Pt7SnSb2 [I4/mmm], (100) surface, 7.9 Å film
functional: DFT (PBEsol)
workfunction: 4.7 eV

Mn₃Co₂ [C2/c], (001) slab, 11.7 Å film
functional: MEAM (force field)
specific surface energy: 1.7 J/m²

SnGeSSe₃ [P2₁/m]
functional: r²SCAN+D3(BJ)
electron effective mass: 0.37 m₀

In₇GaTe₂Se₆ [Pm], neutral vacancy on the selenium sublattice (site 3 of 6), 32-atom cell, from the pure elements
functional: PBEsol+D3(BJ)
remark: doubtful: it includes the strain energy of another functional's geometry
E_form: 2.8 eV

Y₂ScC [C2/c]
functional: DFT-LDA
remark: doubtful: it includes the strain energy of another functional's geometry
formation energy: -0.2 eV atom⁻¹

YbNi4Au [F-43m], neutral Ni vacancy, 24-atom cell, from the pure elements
functional: DFT (PBEsol)
E_form: 1.3 eV

HfZrS₃Te [P2/m]
functional: HISS
theoretical E_LUMO − E_HOMO: 0.057 eV

delafossite CuInO2 [R-3m], Nb substituting for In, 1 in 7
functional: PBEsol+SOC
remark: doubtful: the moment doesn't fit the electron count, so bands are partly filled on this k-mesh
M_tot per cell: 0.882 μB
largest single-site spin moment (m_max): 0.621 μB
largest single-atom μ_orb (magnitude): 0.037 μB

LaScPtNiZn₄ [Amm2]
functional: PET-OMat-S (machine-learned potential)
bulk modulus B_0: 83 GPa

D022 NbPd₃, ruthenium-on-palladium substitution (site 2 of 2), 1 in 27
functional: r²SCAN+rVV10
ΔE_sub: 0.7 eV

TiSn₃S₇Se [R3m], neutral vacancy on the sulfur sublattice (site 2 of 3), 24-atom cell
functional: HSE06 hybrid DFT
theoretical largest E_g near the Fermi energy: 0.549 eV
theoretical E_LUMO − E_HOMO: 0.549 eV

CsPbBr3 [P4/mbm]
functional: DFT (PBEsol)
cell volume per atom: 39 Å^3/atom
lab value: CsPbBr3 (Pnma): volume 39.66 Å³/atom (293 K, diffraction)

Zr₃Fe₂Ir [P4/mmm], (110) slab, 6.8 Å film
functional: DFT (PBEsol)
DOS within ~0.2 eV of E_F: 1.123 states/eV per atom
spin polarization P close to the Fermi level: -43.56 %
largest single-site spin moment (m_max): 1.188 μB

Hf₂TaNb₃N₆ [P3m1], neutral vacancy on the nitrogen sublattice (site 3 of 6), 48-atom cell, from the pure elements
functional: PET-MAD-S 1.6 (machine-learned potential)
E_form: 2.8 eV

HfPtPd₂ [I4/mmm], (100) slab, 5.9 Å film
functional: r2SCAN meta-GGA
DOS within ~0.2 eV of E_F: 0.479 states/eV per atom

NaCl-type SnAs
functional: DFT (PBEsol)
DOS within ~0.2 eV of E_F: 0.321 states/eV per atom
Fermi-surface average of v_F: 14.77 10⁵ m/s